With r2SCAN+rVV10, we obtain for GdTe2O5Cl in P4/nmm a calculated E_gap of 3.18 eV.

With r²SCAN, we obtain for monoclinic ordered ZnSiAs1.5P0.5 in C2, No. 5 a theoretical density of 4.42 g/cm³, a formation energy with respect to competing phases of 4 meV per atom and a cohesive energy of 3.34 eV/atom.

Calculations on trigonal KAlMo2O8 (potassium aluminum molybdate) in P-3m1, No. 164 with r²SCAN yield an E_f of -2.44 eV/atom.

Calculations on orthorhombic Zn2VN3 in Cmc2_1, No. 36 with HSE06 yield a calculated smallest direct band-gap energy Eg,dir of 2.53 eV. In experiments on Zn2VN3 (alloy, P63mc), the band gap is 2.15 eV (film, optical transmittance edge).

With r²SCAN, we obtain for rhombohedral Pd4Pt3Cu4 in R-3m, No. 166 (remark: the magnetic order is undecided) a max. atomic moment of 0.37 Bohr magnetons, a μ_0M_s of 0.09 T, a Fermi-level spin polarization magnitude of 40 % and an energy of the lowest non-ferromagnetic order relative to the ferromagnetic state of 0.0 meV per magnetic atom.

Calculations on monoclinic Li2LuScO4 in P2/c, No. 13 with r²SCAN yield a theoretical density of 5.71 g/cm³, a formation energy with respect to competing phases of 65 meV per atom and a cohesive energy of 6.01 eV/atom.

With r2SCAN+rVV10, we obtain for RbSr2Br4Cl in I4/mcm a net spin moment of 0.00 μB per atom.

Calculations on trigonal MoTeSe in P3m1, No. 156 with r2SCAN+rVV10 yield a theoretical density of 7.28 g/cm³, a formation energy with respect to competing phases of 28 meV per atom and a cohesive energy of 4.24 eV/atom.

Calculations on cubic Hg2MnTeO6 in Pn-3, No. 201 with a learned potential, harmonic, on a structure that the potential relaxed and DFT didn't yield a MLIP-predicted lowest ω_opt(Γ) (< 0 if imaginary) of -106 cm-1, a MLIP highest zone-center phonon frequency without the non-analytical correction of 717 cm-1, a lowest vibrational wavenumber among modes that double the unit cell (machine-learned force field, negative when imaginary) of -129 cm-1, a MLIP minimum phonon frequency ω_min (negative if imaginary, otherwise 0) of -129 cm-1 and an upper limit of the phonon spectrum predicted by an ML potential of 720 cm-1.

Calculations on monoclinic MnS2O7 in C2, No. 5 with r2SCAN+rVV10 yield a max. atomic moment of 4.24 Bohr magnetons, a μ_0M_s of 0.00 T and an energy of the lowest non-ferromagnetic order relative to the ferromagnetic state of -5 meV per magnetic atom.

Calculations on orthorhombic RbAuO2 in Cmcm, No. 63 with r²SCAN yield a theoretical density of 6.03 g/cm³ and a cohesive energy of 3.35 eV/atom. Measurements on it find a density of 6.2 g/cm³ (KCuO2 type, X-ray diffraction).

Calculations on orthorhombic KLaOs4P4 in Cmmm, No. 65 with r2SCAN+rVV10 yield a net spin moment of 0.00 μB per atom.

Calculations on monoclinic CrVO(PO4) in C2/c, No. 15 (transition: Néel) with r2SCAN+rVV10 fit to orders yield a θCW (fit to energies of magnetic configurations) of -1023 K, a spin-wave bandwidth from exchange constants fitted to magnetic orderings of 144 meV and a magnon velocity from energy mapping of 31.9 km/s.

Calculations on orthorhombic KZr2Se6 in Immm, No. 71 with r2SCAN+rVV10 yield a net spin moment of 0.00 μB per atom.

With HSE06, we obtain for tetragonal Rb3P7 (trirubidium heptaphosphide) in P4_1, No. 76 a calculated E_gap of 2.93 eV.

With PBE, we obtain for Mg2IrSn in F-43m a theoretical density of 8.38 g/cm³, a formation energy with respect to competing phases of 109 meV per atom, a cohesive energy of 3.59 eV/atom and a Fermi-level density of states of 0.37 per eV per atom.

Calculations on CoO2 in R-3m with r2SCAN linear response, mean field yield a T_N^MFA (linear response) of 147 K.

Calculations on monoclinic Na2CdIrO4 in C2/m, No. 12 with r²SCAN yield an average volume per atom of 11.9 Å3/atom.

Calculations on cubic SmZnBi3 in Pm-3m, No. 221 with r2SCAN+rVV10 (remark: 4f moments left out) yield a net spin moment of 0.00 μB per atom.

With PBE, we obtain for KNaSeO3 in P63 a theoretical density of 3.11 g/cm³, a formation energy with respect to competing phases of 25 meV per atom and a cohesive energy of 3.76 eV/atom.

Calculations on NaAuF4 in I4/mcm with PBE yield an average volume per atom of 15.0 Å3/atom. Experiment gives it a volume of 13.90 Å³/atom (diffraction).

With r²SCAN, we obtain for β-bismuth tetratitanate a decomposition energy per O2 released of 4.55 eV per molecule and a weight fraction released as O2 in the first step of 6.1 %.

With r²SCAN, we obtain for rhombohedral Sr2MnTcO6 in R-3, No. 148 a net spin moment of 0.01 μB per atom.

With r2SCAN+U, we obtain for Ba3MnNb2O9 in P-3m1 a theoretical density of 6.27 g/cm³. Measurements on it find a density of 6.337 g/cm³ (perovskite, theoretical density from lattice constants).